DFT results

1. HfVB4 in Immm: DFT (PBEsol) density of electronic states g(E) within roughly 0.4 eV on either side of the Fermi level 0.350 states/eV per atom
2. Mg2LaTaO6 in R-3, (11-20) surface, 5.6 Å film: DFT (PBEsol) CBM depth below vacuum 2.5 eV
3. BiSbSe3 in R3m: PET-OMAD-S+D3(BJ) (machine-learned potential) bulk modulus B 49 GPa
4. TiSi (titanium monosilicide) in Cmmm, (010) facet, d_slab = 4.1 Å: PW91 calculated VBM–CBM gap 0.0 eV; vs measured: bulk TiSi (Pnma): band gap 0 eV (metallic, no gap)
5. Bi3SbSe3Te3 in Cm: r²SCAN+D3(BJ) formation energy from the elements -0.3 eV atom⁻¹
6. chalcopyrite CuGaSe2 in I-42d, (110) surface, 5.9 Å film: DFT-LDA avg. NN distance r_NN 2.337 Å, film thickness t from the outermost nuclear positions 4.489 Å, shortest nearest-neighbor distance 2.305 Å
7. LiMgH3 in R3c, (11-20) facet, d_slab = 5.0 Å: DFT (PBE) surface energy σ 0.6 J/m^2
8. PdSeS in Pca2_1, (100) facet, d_slab = 5.8 Å: r2SCAN meta-GGA IP 5.5 eV
9. TaWS4 in P-3m1, neutral S-on-W antisite defect, cell size N_atoms = 36: PBE+D3(BJ) density of electronic states g(E) within roughly 0.4 eV on either side of the Fermi level 0.419 states/eV per atom
10. LiAlSi2O6 in C2/c: HSE06@PBE calculated VBM–CBM gap 7.4 eV
11. HfSSe in P2/m, freestanding sheet, thickness 1 layer: optB88-vdW energy of cleavage 0.4 J/m^2
12. Ca2NH in P-3m1: vdW-DF-C09 V/N 16 A^3/atom; vs measured: Ca2NH (Fd-3m): volume 16.28 Å³/atom (293 K, diffraction)